DFT results

LiCa3La3Mg6Au8Te6 in P4/nmm by PBEsol → mean atomic volume 23.7 Å3/atom
As1 Cu4 Se4 Si1 in #82 by PBEsol → mean atomic volume 19.9 Å3/atom
Be2 Mg1 O3 in #36 by HSE06 → mean atomic volume 8.1 Å3/atom
Cu1 Mg1 S2 in #160 by r²SCAN → mean atomic volume 19.9 Å3/atom
Ba2 O6 Te1 Zr1 in #8 by r²SCAN → mean atomic volume 15.8 Å3/atom
BeGe4O9 in P63 by HSE06 → mean atomic volume 8.7 Å3/atom
lutetium sesquioxide in #167 by r²SCAN → mean atomic volume 13.7 Å3/atom [experimental value: Lu2O3 (I213): volume = 13.94 Å³/atom (diffraction)]
TiNiSb in F-43m by LDA → mean atomic volume 16.4 Å3/atom [experimental value: volume = 16.92 Å³/atom (diffraction)]